Computed values

## Pt5S7Se3 (space group P3m1), P3m1 order with 30% unlike pairs
rev-vdW-DF2 results
volume per atom: 18.8 Å^3/atom

## ZrWC (space group P3m1)
DFT-r2SCAN results
volume per atom: 14.4 Å^3/atom

## RuCo2NiSi8 (space group Cmmm), at 10 GPa
CHGNet 0.3.0 (machine-learned potential) results
remark: doubtful: it relaxed to a cell whose proportions differ from the given one's by over 8%
volume per atom: 12.8 Å^3/atom

## MoB4 (space group Immm)
DFT-r2SCAN results
volume per atom: 8.5 Å^3/atom

## In4C3 (space group R-3m)
SevenNet-0 (machine-learned potential) results
volume per atom: 16.7 Å^3/atom

## Na3AsS4 (space group P-42_1c), -2.4% biaxial strain in the (100) plane
DFT-PBE results
volume per atom: 22.0 Å^3/atom

## Ni
DFT-PBE results
volume per atom: 10.9 Å^3/atom
lab value: volume = 10.94 Å³/atom (293 K, diffraction)

## Ge2Sc2Te5 (space group P-3m1), +2.4% biaxial strain in the (0001) plane
rVV10 results
volume per atom: 30.6 Å^3/atom

## PbTaTe3 (space group P63/mmc), at 1 GPa
DFT-PBEsol results
volume per atom: 28.4 Å^3/atom

## ZrIn8 (space group I4/mmm)
PET-OMat-S (machine-learned potential) results
volume per atom: 25.6 Å^3/atom

## In2NAs (space group P3m1)
CHGNet 0.3.0 (machine-learned potential) results
remark: doubtful: it relaxed to a cell whose proportions differ from the given one's by over 8%
volume per atom: 21.7 Å^3/atom

## rutile TiO2 (space group P4_2/mnm), -1.2% uniaxial strain along [001]
DFT-PBE results
volume per atom: 10.6 Å^3/atom
lab value: unstrained TiO2 (P42/mnm): volume = 10.39 Å³/atom (300 K, diffraction)

## GeSi13 (space group Cm), -4.5% biaxial strain in the (001) plane
Tersoff (force field) results
volume per atom: 19.2 Å^3/atom

## cubic Mo4GaSe8, +2.4% biaxial strain in the (110) plane
MACE-MPA-0 (machine-learned potential) results
volume per atom: 21.6 Å^3/atom
lab value: unstrained Mo4GaSe8 (F-43m): volume = 20.20 Å³/atom (65 K, diffraction)

## SnGeC4 (space group P3m1)
DFT-PBEsol results
volume per atom: 11.4 Å^3/atom

## ZrGa2-type TiAl2, +0.75% biaxial strain in the (001) plane
DFT-PBEsol results
volume per atom: 15.7 Å^3/atom
lab value: unstrained TiAl2 (Cmmm): volume = 16.09 Å³/atom (diffraction)

## HfNbO4 (space group R-3m), -1% biaxial strain in the (0001) plane
DFT-PBEsol results
volume per atom: 10.3 Å^3/atom

## Mo2S2SeTe (space group P3m1)
PBE+rVV10L results
volume per atom: 20.5 Å^3/atom

## W3MoSe8 (space group Pmm2), +3% biaxial strain in the (010) plane
GFN1-xTB (tight binding) results
volume per atom: 20.0 Å^3/atom

## Ge5As3 (space group Pm-3m)
DFT-PBE results
volume per atom: 20.1 Å^3/atom

## Cu3SiTe (space group Pmmm)
DFT-PBE results
volume per atom: 18.0 Å^3/atom

## ScInGa2Al2N6 (space group Cm), -0.5% biaxial strain in the (100) plane
DFT-PBEsol results
volume per atom: 12.1 Å^3/atom

## Nb4CN3 (space group P3m1), -2.25% biaxial strain in the (0001) plane
DFT-r2SCAN results
volume per atom: 13.2 Å^3/atom

## Pb2ZnTe3 (space group I4/mmm), at 0.5 GPa
PET-MAD-S 1.6 (machine-learned potential) results
volume per atom: 31.4 Å^3/atom

## 2H delafossite CuGaO2, -1% biaxial strain in the (11-20) plane
PET-OMAD-S (machine-learned potential) results
volume per atom: 10.8 Å^3/atom
lab value: unstrained CuGaO2 (R-3m): volume = 11.32 Å³/atom (diffraction)

## Pb3TiZr2O9 (space group Cmmm)
WC results
volume per atom: 13.7 Å^3/atom

## MnVSi2 (space group P21), -2.4% uniaxial strain along [010]
MACE-MPA-0 (machine-learned potential) results
volume per atom: 12.4 Å^3/atom

## NaVO2 (space group C2/m), +1% biaxial strain in the (001) plane
DFT-PBEsol results
volume per atom: 10.2 Å^3/atom

## HgZrO2Se (space group P4/mmm)
DFT-PBEsol results
volume per atom: 18.4 Å^3/atom

## NbZrSi2O8 (space group Amm2), at 1.5 GPa
DFT-PBE results
volume per atom: 11.3 Å^3/atom

## Mg4GeSnO8 (space group P3m1)
rigid-ion Morse (force field) results
volume per atom: 11.9 Å^3/atom

## B6N5As (space group P-6m2)
GFN1-xTB (tight binding) results
remark: doubtful: it relaxed to a cell whose proportions differ from the given one's by over 8%
volume per atom: 10.2 Å^3/atom